formula	symmetry	case	theory	remark	result	experiment
orthorhombic tantalum(V) oxide	Cmmm	(001) plane strained biaxially by +2%	DFT-LDA	-	calculated direct band gap 2.722 eV	unstrained Ta2O5 (Amm2): band gap = 4.0 eV (powder, diffuse reflectance)
BaSrCaAs2	Cmc21	-	HSE06 hybrid DFT	-	calculated direct band gap 1.891 eV	-
rhombohedral Hf₃S₃Se₂Te	R3	-	SCAN+rVV10	-	reciprocal of the direction-averaged inverse hole effective mass 0.276 m0	-
CaZnBr2	R-3m	-	PET-OMat-S (machine-learned potential)	-	G_VRH 2.47 GPa; Young's modulus (Voigt–Reuss–Hill average) 6.27 GPa; elastic modulus C11 20.44 GPa; elastic modulus C12 4.41 GPa; elastic modulus C13 1.05 GPa; elastic modulus C33 3.05 GPa	-
rhombohedral GeCrTe₃	R3̄	-	rVV10	-	largest single-site spin moment (m_max) 3.107 μB	ordered moment = 3 μB (layered van der Waals crystal, ferromagnetic, single crystal, for Cr, 10 K, magnetization)
Sc4TiO8	C2/m	-	r2SCAN meta-GGA	-	ρ 3.735 g/cm³; mean nearest-neighbour distance 1.996 Å; a-axis lattice constant 11.96 Å; cell parameter along the b axis 3.108 Å; c-axis lattice parameter 10.13 Å; angle between the a and c axes of the conventional cell 122.9 degrees	-
monoclinic RbPbH₂	C2	-	GGA-PBEsol	-	lowest Γ-point phonon frequency excluding acoustic modes (imaginary reported as negative) 30.85 cm⁻¹; average electronic part of the relative permittivity 4.303; directionally averaged long-wavelength refractive index 2.074	-
triclinic MgSc₂Se₂Te₂	P1	-	DD-RSH-CAM	-	calculated energy gap 2.98 eV	-
tetragonal ScCuTe₂	P4̄2₁m	-	optB88-vdW	-	average volume per atom 25.2 Å³ per atom	-
rhombohedral LaSc₂Ga₂N₅	R3̄m	-	rev-vdW-DF2	-	calculated direct band gap 0.589 eV	-
tetragonal LaRuIrP₂	I4̄m2	-	GGA-PBEsol	-	bulk modulus 133 GPa	-
cubic ordered Al₀.₇₅In₀.₂₅As	P4̄3m	P = 6 GPa	GGA-PBEsol	without LO-TO splitting	highest Γ-point phonon frequency 392 cm⁻¹	-